According to DFT-PBE, HgZnS₂ (space group P6₃mc) has a Debye temperature from elastic constants of 225.1 K. According to PET-OMat-S (machine-learned potential), NaLi2CuHfSe4 (space group P-42m) has a compression modulus of 25 GPa. According to DFT-PBEsol, HfVSe₄ (space group P2/m) has a computed electronic band gap of 0.00 eV. According to DFT-PBEsol, Au2PdIn (space group Pmmm) has a cell volume per atom of 17.0 Å³/atom. According to HSE06@PBE, a sheet of Ge2SSe has a computed electronic band gap of 1.82 eV. At the DFT (LDA) level, BeCd4Zn3O8 (space group Pm) shows a computed electronic band gap of 0.17 eV. At the MACE-MPA-0 (machine-learned potential) level, KGdIr₂S₆ (space group P4/mmm) shows a cell volume per atom of 20.5 Å³/atom. At the revPBE level, Ca₃La₃Sn₂ (space group Pmmm) shows a computed electronic band gap of 0.00 eV. At the DFT-PBEsol level, Sc₄AlInN₆ (space group Pm) shows a cell volume per atom of 10.9 Å³/atom. According to HSEsol, LiCoF₄ (space group P2₁/c) (spin-restricted) has a computed Eg^dir of 3.455 eV. At the DFT-PBE level, TaCo2 (space group Fd-3m) (on the lattice of TaV2) shows a density of states within about 0.2 eV of the Fermi energy of 1.957 states/eV per atom. At the DFT-PBEsol level, Ga₂AlAsSb₂ (space group P3m1) shows a formation energy from the elements of -0.19 eV per atom. At the GFN1-xTB (tight binding) level, PbSi₄C₅ (space group R3m) shows a lowest zone-center optical phonon frequency (negative if imaginary) of 78.59 cm^-1. According to DFT-PBEsol, D022-TiGa₃ (-1% strain applied along the [110] axis) has a density of states within about 0.2 eV of the Fermi energy of 0.360 states/eV per atom and an average Fermi velocity of 5.593 10⁵ m/s. Experiment gives Pt (Fm-3m) a C44 of 76.5 GPa (fcc), a Poisson's ratio of 0.38 (fcc), a longitudinal speed of sound of 4.08 km/s (ultrasonic), a transverse speed of sound of 1730 m/s (293 K) and a Debye temperature of 240 K (calorimetric, low-temperature limit). At the optB86b-vdW level, face-centered cubic Pt shows an elastic tensor component C44 of 73.05 GPa, a ν (Hill average) of 0.394, a longitudinal sound velocity vl (polycrystalline) of 4.080 km s⁻¹, a polycrystalline transverse sound velocity of 1.709 km s⁻¹ and a Debye temperature from elastic constants of 231.4 K. As measured, LaCo5 (P6/mmm) has a volume of 14.96 Å³/atom (diffraction). According to LAK, CaCu5-type LaCo₅ has a cell volume per atom of 15.9 Å³/atom.